Simulation summary

Sb2FeAlO6 (C2/m)
functional: GGA-PBE
density of states within about 0.2 eV of the Fermi level: 0.296 states/eV per atom
spin polarisation near the Fermi level: -63.36 %

As₃W₂ (C2/m), +0.8% [100] uniaxial strain
functional: r2SCAN+rVV10
density of states within about 0.2 eV of the Fermi level: 0.349 states/eV per atom

B2 MnNi (Pm3̄m)
functional: GGA-PBEsol
density of states within about 0.2 eV of the Fermi level: 0.746 states/eV per atom
mean Fermi velocity: 3.578 10⁵ m/s
spin polarisation near the Fermi level: -64.10 %
largest spin moment on one atom: 3.382 μB

LaNiO₃ (Pm3̄m)
functional: GGA-PBEsol
density of states within about 0.2 eV of the Fermi level: 0.276 states/eV per atom

CoIrNiSi₆ (P3m1)
functional: GGA-PBEsol
density of states within about 0.2 eV of the Fermi level: 0.241 states/eV per atom

Re₂SSe₂Te (P3m1), in the Sn₂SSe₂Te lattice
functional: rVV10
density of states within about 0.2 eV of the Fermi level: 0.642 states/eV per atom

TiVSi2 (Pmmm)
functional: r²SCAN
density of states within about 0.2 eV of the Fermi level: 0.646 states/eV per atom
mean Fermi velocity: 4.134 10⁵ m/s

Sb4As3I3 (C2/m), +2% biaxial strain in the (001) plane, other dimensions held
functional: DFT-LDA
density of states within about 0.2 eV of the Fermi level: 0.447 states/eV per atom
energy relative to the unstrained cell: 7.051 meV/atom
mean in-plane stress, positive in tension: 1.824 GPa

CuNiO₄, 2D sheet
functional: GGA-PBEsol
density of states within about 0.2 eV of the Fermi level: 0.542 states/eV per atom
spin polarisation near the Fermi level: 47.10 %
largest spin moment on one atom: 0.302 μB

L12 Ni₃Pt (Pm3̄m)
functional: revPBE
density of states within about 0.2 eV of the Fermi level: 1.629 states/eV per atom
spin polarisation near the Fermi level: -75.92 %
largest spin moment on one atom: 0.752 μB

LaInGa2S6 (P4/mmm)
functional: GGA-PBE
density of states within about 0.2 eV of the Fermi level: 0.714 states/eV per atom

MoNbSe₄ (P6̄m2)
functional: DFT-LDA
density of states within about 0.2 eV of the Fermi level: 0.474 states/eV per atom

gamma′-trinickel aluminide (Pm3̄m)
functional: GGA-PBEsol
density of states within about 0.2 eV of the Fermi level: 0.895 states/eV per atom
mean Fermi velocity: 2.383 10⁵ m/s
spin polarisation near the Fermi level: -39.42 %
largest spin moment on one atom: 0.240 μB
measured: ordered moment = 0.075 μB (cubic Cu3Au type (L1_2), for Ni, magnetisation)

LaAgV2O6 (P4/mmm), at 2 GPa
functional: GGA-PBEsol
density of states within about 0.2 eV of the Fermi level: 0.345 states/eV per atom
spin polarisation near the Fermi level: 22.80 %
largest spin moment on one atom: 0.694 μB

AsCd₂F (R3m), under 2 GPa pressure
functional: r2SCAN+D4
remark: doubtful
density of states within about 0.2 eV of the Fermi level: 0.009 states/eV per atom

cubic perovskite BRh₃Sc
functional: SCAN
remark: doubtful: the average over energy may be far from the value at the Fermi level itself, and can even change the other way
density of states within about 0.2 eV of the Fermi level: 0.589 states/eV per atom